Computed values

1. copper metagermanate (CuGeO3) (R3c): DFT-PBEsol formation energy -1.1 eV/atom
2. VTi2Si2C5 (P3m1), +3% biaxial strain in (11-20), no Poisson relaxation: DFT-PBEsol (remark: doubtful) energy relative to the unstrained cell 26.72 meV/atom
3. AgCu2PTe4 (Fmm2): DFT-r2SCAN lattice constant a 8.681 Å, lattice constant b 8.684 Å, lattice constant c 11.47 Å, density 5.964 g/cm³, mean distance to the nearest neighbour 2.572 Å
4. zincblende magnesium selenide: PBEsol+D3 computed band gap 2.7 eV; vs measured: band gap = 4.05 eV (zinc blende, 300 K)
5. Co5Al4 (I4/mmm): MS-B86bl net magnetic moment 0.8 μB/atom
6. diyttrium trisulfide (Y2S3) (Fddd), constrained to the Sc2S3 lattice: DFT-PBEsol median energy of the optical transitions 4.514 eV
7. ScHf5N4 (C2/m): DFT-r2SCAN computed band gap 0.0 eV
8. Ca2Sc3Se6 (C2/m): MACE-MPA-0 (machine-learned potential) volume 25 Å³/atom
9. YIn3AlN5 (Imm2), on the lattice of ScIn3AlN5: DFT-PBEsol bulk modulus 171 GPa
10. Sb2STe2 (P2/m), +2% [010] uniaxial strain, lateral dimensions fixed: HSE06+D3 mean distance to the nearest neighbour 2.801 Å, shortest distance from Sb to its first shell of neighbours 2.605 Å, longest distance from Sb to its first shell of neighbours 3.231 Å
11. Rb3RhH6 (Fm-3m): HSEsol volume 16 Å³/atom
12. BaSiTe3 (C2/m): DFT-r2SCAN formation energy -0.9 eV/atom
13. LaIrGaSi (Cmcm): DFT-HSE06 density of states within about 0.2 eV of the Fermi level 0.502 states/eV per atom, shear modulus (Hill average) 26.67 GPa, Young's modulus (Hill average) 74.10 GPa, Poisson's ratio (Hill average) 0.389, longitudinal speed of sound in a polycrystal 4.091 km/s, transverse speed of sound in a polycrystal 1.742 km/s
14. C4H8N2O2Se (P-1), under uniaxial strain of +1.5% in the [010] direction: HSE06+D3 longest distance from Se to its first shell of neighbours 1.931 Å, mean transverse strain -0.314 %
15. TiRh2Al5 (P2/m): DFT-PBEsol bulk modulus 148 GPa
16. Zr4C2SbS (P-6m2): DFT-HSE06 density of states within about 0.2 eV of the Fermi level 0.306 states/eV per atom
17. CoPtFe6 (P-6m2): MACE-MPA-0 (machine-learned potential) (remark: not the ground state) volume 13 Å³/atom
18. Co3Ni7 (Amm2): EAM (force field) (remark: without LO-TO splitting) highest zone-center phonon frequency 328 cm-1
19. L10 iron platinum (P4/mmm), at 8 GPa: DFT-r2SCAN density of states within about 0.2 eV of the Fermi level 0.544 states/eV per atom, mean Fermi velocity 5.938 10⁵ m/s, spin polarisation near the Fermi level -53.01 %, largest spin moment on one atom 3.297 μB; vs measured: FePt (P4/mmm): ordered moment = 2.8 μB (for Fe, by neutron diffraction, on a bulk sample)
20. Ba3CaTe2Se2 (Imm2): PET-MAD-S 1.6 (machine-learned potential) volume 37 Å³/atom
21. ZrMo2 (Fd-3m), constrained to the ZrCo2 lattice: MACE-MPA-0 (machine-learned potential) (remark: without LO-TO splitting) highest zone-center phonon frequency 481 cm-1
22. Ga3PAsSb (P3m1), P3m1 atomic arrangement with 8% mixed pairs: DFT-PBEsol volume 24 Å³/atom
23. MgHg2Te3 (Cmc21): PET-MAD-S 1.6+D3(BJ) (machine-learned potential) lowest optical phonon at the zone centre (negative if imaginary) 19.17 cm⁻¹
24. Ti2Nb3Co5 (P4/mmm), on the lattice of Ti2Nb3Ru5: DFT-PBEsol elastic constant C44 43.57 GPa, largest spin moment on one atom 1.413 μB
25. Ba6Bi3N2 (I4/mmm), -1% uniaxial strain along [110]: DFT-HSE06 (remark: doubtful: it relaxed to a cell whose proportions differ from the given one's by over 8%) volume 37 Å³/atom
26. ScIrAl (P-62m): N12 volume 17 Å³/atom
27. Ca8Bi3SbO2 (Amm2): SG4 computed smallest direct gap 1.056 eV
28. BaHgZn2 (R3m): PET-MAD-S 1.6 (machine-learned potential) volume 27 Å³/atom
29. LuAlSi2 (P-3m1): DFT-PBEsol (remark: without LO-TO splitting) highest zone-center phonon frequency 403 cm-1
30. C28H12F4N4O2S2 (P-1), at 2 GPa: DFT (LDA) (remark: doubtful: the gap is so narrow that the bands may be inverted) mean electron effective mass 1.32 m_e
31. CH8N4O4Te (P-1), biaxial ε_∥ = -2%, (100) plane: r²SCAN+rVV10 volume 9 Å³/atom
32. Si7C (Pm), at 2.5 GPa: DFT-PBEsol volume 17 Å³/atom